We ran r²SCAN+U on RaCeCl<sub>4</sub> (space group C2/c) and found that its magnetic moment is 0.00 μB per atom.
When Sr<sub>4</sub>RhGa (space group C2/c) is calculated with DFT (r2SCAN), the magnetic moment is 0.01 μB per atom.
When KMnPO4 (space group P-1) is calculated with r²SCAN+U, the magnetic moment is 0.00 μB per atom.
When Ba5Sr4Ca4 (space group Cm) is calculated with DFT (r2SCAN), the magnetic moment is 0.06 μB per atom.
We ran r²SCAN+U on LiLaNp<sub>2</sub>O<sub>8</sub> (space group Cmmm) and found that its magnetic moment is 0.00 μB per atom.
We ran DFT (r2SCAN) on MnFe<sub>14</sub>Ga (space group Cmmm) and found that its magnetic moment is 2.48 μB per atom.
We ran DFT (r2SCAN) on CaCuV2O7 (space group P2/c) and found that its magnetic moment is 0.00 μB per atom.
When YbGe(PO<sub>4</sub>)<sub>2</sub> (space group C2/c) is calculated with DFT (r2SCAN), the magnetic moment is 0.00 μB per atom.
When TaV<sub>2</sub>Se<sub>4</sub>S<sub>2</sub> (space group P3m1) is calculated with r²SCAN+rVV10, the magnetic moment is 0.08 μB per atom.
When Sr<sub>8</sub>RhGa<sub>2</sub> (space group C2/m) is calculated with DFT (r2SCAN), the magnetic moment is 0.00 μB per atom.
We ran DFT (r2SCAN) on shandite-type Co<sub>3</sub>Sn<sub>2</sub>S<sub>2</sub> and found that its magnetic moment is 0.14 μB per atom. In the lab, it shows a saturation moment per atom of 0.12 μB (shandite, single crystal, 5 K, VSM hysteresis loop with fit).
When NaSrCd<sub>2</sub>F<sub>8</sub> (space group Pmmm) is calculated with DFT (r2SCAN), the magnetic moment is 0.08 μB per atom.
When AcVO<sub>3</sub> (space group Imma) is calculated with r²SCAN+U, the magnetic moment is 0.00 μB per atom.
When Fe3Co8Ga5 (space group R-3m) is calculated with DFT (r2SCAN), the magnetic moment is 0.00 μB per atom.
When Li<sub>6</sub>CoOF<sub>6</sub> (space group C2/m) is calculated with r²SCAN+U, the magnetic moment is 0.00 μB per atom.
When MnPt<sub>7</sub>Sb<sub>2</sub> (space group I4/mmm) is calculated with DFT (r2SCAN), the magnetic moment is 0.00 μB per atom.
When MnInF<sub>5</sub> (space group Immm) is calculated with r²SCAN+U, the magnetic moment is 0.00 μB per atom.
We ran DFT (r2SCAN) on LaMnZn<sub>11</sub> (space group C2/m) and found that its magnetic moment is 0.00 μB per atom.
We ran r²SCAN+U on RbMn(NO<sub>2</sub>)<sub>3</sub> (space group R3) and found that its magnetic moment is 0.00 μB per atom.
We ran r²SCAN+U on Li<sub>4</sub>Cr<sub>3</sub>V<sub>3</sub>O<sub>12</sub> (space group P-1) and found that its magnetic moment is 0.05 μB per atom.
We ran DFT (r2SCAN) on Sr2CaPtO6 (space group P21/c) and found that its magnetic moment is 0.20 μB per atom.
When Sc<sub>3</sub>WO<sub>7</sub> (space group C222<sub>1</sub>) is calculated with r²SCAN+U, the magnetic moment is 0.00 μB per atom.
When SrCa<sub>2</sub>Zn (space group Cmcm) is calculated with DFT (r2SCAN), the magnetic moment is 0.08 μB per atom.
We ran r²SCAN+U on CaMnGe2O6 (space group C2/c) and found that its magnetic moment is 0.00 μB per atom.
We ran DFT (r2SCAN) on SrPu<sub>4</sub>O<sub>12</sub> (space group C2/m) and found that its magnetic moment is 0.00 μB per atom.
We ran r²SCAN+rVV10 on Cs4CuSb2Cl12 (space group C2/m) and found that its magnetic moment is 0.00 μB per atom.
When CuRhTeO6 (space group C2/c) is calculated with r²SCAN+U, the magnetic moment is 0.22 μB per atom.
When spinel calcium chromite is calculated with r²SCAN+U, the magnetic moment is 0.86 μB per atom.
We ran r²SCAN+rVV10 on Rb<sub>2</sub>PaI<sub>5</sub>Cl (space group I4mm) and found that its magnetic moment is 0.00 μB per atom.
We ran DFT (r2SCAN) on YNbSi (space group P4/nmm) and found that its magnetic moment is 0.22 μB per atom.
When KMn<sub>2</sub>SnBr<sub>8</sub> (space group P-3) is calculated with r²SCAN+U+rVV10, the magnetic moment is 0.75 μB per atom.
We ran r²SCAN+rVV10 on Y<sub>5</sub>CoSb<sub>2</sub> (space group Pnma) and found that its magnetic moment is 0.00 μB per atom.